We ran PBEsol on CaAgAs [P-62m] and found that its volume per atom is 20.6 Å^3/atom. When it is measured, the volume is 21.32 Å³/atom (diffraction).

When trigonal Al₅InP₂As₄ [P3m1] (external pressure of 1.5 GPa) is calculated with PET-OMAD-S (machine-learned potential), the volume per atom is 22.4 Å^3/atom.

When C36H30Se6 [P-1] is calculated with rVV10, the volume per atom is 11.1 Å^3/atom.

We ran Stillinger-Weber (force field) on trigonal Zn₃Hg₃S₄Se₂ [P3m1] (uniaxial strain ε = -0.75% along [112̄0]) and found that its volume per atom is 23.3 Å^3/atom.